Computed values

rock salt CdS (space group Fm-3m, no. 225) (+1.2% biaxial strain in the (111) plane) was studied in HSE, where its lattice constant a equals 5.484 Å, its density equals 5.821 g/cm³, its mean distance to the nearest neighbour equals 2.742 Å, its shortest distance from S to its first shell of neighbours equals 2.742 Å, its longest distance from S to its first shell of neighbours equals 2.742 Å and its strain normal to the (111) plane equals -1.043 %. Experiment gives unstrained CdS (Fm-3m) a = 5.464 Å (powder). Experiment gives unstrained CdS (P63mc) a density of 4.82 g/cm³ (300 K).
MgLu2HfO6 (space group R3) was studied in MS0, where its theoretical band gap equals 5.16 eV.
Within HSE, VTaMoIr (space group F-43m) is found to have a volume of 15.0 Å³/atom.
Within PET-OMat-S (machine-learned potential), InGa6As7 (space group R3m, no. 160) is found to have a shear modulus (Hill average) of 34.44 GPa, a Young's modulus (Hill average) of 85.86 GPa, an elastic constant C11 of 106.6 GPa, an elastic constant C12 of 33.25 GPa, an elastic constant C13 of 27.40 GPa and an elastic constant C33 of 118.8 GPa.